tin germanide SnGe7 (space group Amm2) by DFT (PBE) => lattice constant a 4.164 Å, lattice constant b 8.328 Å, lattice constant c 11.75 Å, density 5.112 g/cm³, mean distance to the nearest neighbour 2.519 Å
Zr6TiGeO16 (space group C2) by revTPSS (remark: doubtful: it includes the strain energy of another functional's geometry) => energy of formation -3.17 eV/atom
tungsten molybdenum oxide WMoO4 (space group P2/c), using the WTiO4 cell parameters by DFT (PBE) => density of states within about 0.4 eV of the Fermi level 0.394 states/eV per atom
HfC (hafnium(IV) carbide) (space group P63mc) by DFT (PBE) => volume 15.8 Å³/atom
Na2Li2SSe (space group R3m) by DFT (PBE) => elastic constant C33 44.33 GPa, elastic constant C44 16.58 GPa
Zn5S2Se2Te (space group I4mm) by DFT (PBEsol) => density 5.753 g/cm³, mean distance to the nearest neighbour 2.421 Å, lattice constant a 3.566 Å, lattice constant c 30.72 Å, mean distance from the Zn site to its first shell of neighbours 2.701 Å
β-trisilicon tetranitride (space group P63/m), -1% equibiaxial strain in (0001) by GFN1-xTB (tight binding) => hole mass (harmonic mean over directions) 1.629 m_e, energy relative to the unstrained cell 2.914 meV/atom, mean in-plane stress, positive in tension -4.162 GPa
NbOI2 (niobium oxydiiodide) (space group C2), -2% [001] uniaxial strain by DFT (LDA) (remark: doubtful) => energy relative to the unstrained cell 3.184 meV/atom, uniaxial stress, positive in tension -2.006 GPa
HfZrO4 (hafnium zirconate) (space group Pc) by HSE06@PBE => calculated smallest direct gap 5.753 eV
half-Heusler lithium zinc arsenide by vdW-DF-C09 => shear modulus (Hill average) 42.59 GPa, Young's modulus (Hill average) 104.9 GPa, elastic constant C11 112.7 GPa, elastic constant C12 41.34 GPa, elastic constant C44 47.95 GPa
AlGaHfMoO8 (space group Cm), -2.4% equibiaxial strain in (010) by vdW-DF-C09 => energy relative to the unstrained cell 15.36 meV/atom, mean in-plane stress, positive in tension -8.554 GPa
InAs (indium monoarsenide) (space group P4/mmm) by DFT (r2SCAN) => volume 23.6 Å³/atom; vs experiment: InAs (F-43m): volume 27.79 Å³/atom (diffraction)
Ni2GeSi (space group Pmm2) by DFT (PBEsol) => energy of formation -0.39 eV/atom
chromium molybdenum nitride Cr2MoN3 (space group P-62m), ordered P-62m structure with 42% unlike-atom pairs by SevenNet-l3i5 (machine-learned potential) => energy relative to the P-62m order with 50% unlike pairs 2.235 meV/atom
barium hafnium niobium oxide Ba2HfNbO6 (space group P4/mmm), strained +6.75% in shear between [001] and [110] by AM05 => density of states within about 0.2 eV of the Fermi level 0.213 states/eV per atom
indium gallium telluride In3GaTe4 (space group I422), +0.75% equibiaxial strain in (001) by vdW-DF => volume 37.0 Å³/atom
Al2O3 (aluminum(III) oxide) (space group Pbcn) by PET-OMat-S (machine-learned potential) => volume 8.6 Å³/atom; vs experiment: Al2O3 (R-3c): volume 8.47 Å³/atom (diffraction)
Sr2CuWO6 (strontium copper tungstate) (space group I4/m), +3% axial strain along [100] at fixed cross-section by DFT (PBE) => mean distance to the nearest neighbour 2.100 Å, shortest distance from Cu to its first shell of neighbours 2.026 Å, longest distance from Cu to its first shell of neighbours 2.042 Å
B2SbAs (space group P-4m2) by DFT (r2SCAN) => density 5.706 g/cm³, mean distance to the nearest neighbour 2.149 Å, lattice constant a 3.549 Å, lattice constant c 5.043 Å, mean distance from the Sb site to its 4 nearest neighbours 2.238 Å
magnesium tin oxide MgSn3O4 (space group P4mm) by HSE06@PBE => calculated smallest direct gap 2.426 eV
SbTaBr8 (space group P2/m) by DFT (LDA) (remark: doubtful) => hole mass (harmonic mean over directions) 0.837 m_e
MgCl2 (anhydrous magnesium chloride) (space group P42/mnm), +2% equibiaxial strain in (001) by DFT (PBE) (remark: doubtful) => static permittivity 11.2
Rh-Mg compound RhMg (space group Pm-3m), using the RhAl cell parameters by DFT (PBE) => mean distance to the nearest neighbour 2.599 Å, mean distance from the Mg site to its 8 nearest neighbours 2.599 Å
MnS (manganous sulfide) (space group I-4m2) by DFT (PBE) => lattice constant a 3.919 Å, lattice constant c 5.376 Å, density 3.499 g/cm³, mean distance to the nearest neighbour 2.376 Å; vs experiment: MnS (Fm-3m): density 4 g/cm³ (green form)